| formula | space group | system | method | remark | formation energy per atom [eV/atom] | measured |
|---|---|---|---|---|---|---|
| Ga$_{2}$AlNAs$_{2}$ | I-4m2 | - | r²SCAN | - | -0.31 | - |
| HfNbC$_{2}$ | P-3m1 | - | GGA-PBEsol | - | -0.34 | - |
| Na$_{2}$HgO$_{2}$ | I4/mmm | - | GGA-PBEsol | - | -1.11 | - |
| ordered LiI$_{0.75}$Cl$_{0.25}$ | Pm-3m | - | r²SCAN | - | -1.58 | - |
| ZrInN$_{2}$ | P4/mmm | superlattice period 1 + 1 | LDA | - | -1.12 | - |
| La3Zn2Ag | P-3m1 | - | PET-OMAD-S (machine-learned potential) | - | -0.34 | - |
| γ-titanium aluminide | P4/mmm | - | GGA-PBEsol | - | -0.41 | formation enthalpy -72.7 kJ/mol |
| ordered In$_{0.5}$Ga$_{0.5}$P | P3m1 | - | r2SCAN+rVV10 | doubtful: it includes the strain energy of another functional's geometry | -0.38 | - |
| Ba3PbSe4 | Pm-3m | - | PET-OMAD-S (machine-learned potential) | - | -1.64 | - |
| tetragonal lanthanum dicarbide | I4/mmm | - | LDA | - | -0.04 | formation enthalpy -17 kcal/mol (298 K) |
| Sc$_{2}$BC$_{2}$ | I4/mmm | - | PET-OMAD-S (machine-learned potential) | - | -0.63 | - |
| PdAuCu$_{6}$ | Fm-3m | - | r²SCAN | doubtful: it includes the strain energy of another functional's geometry | -0.08 | - |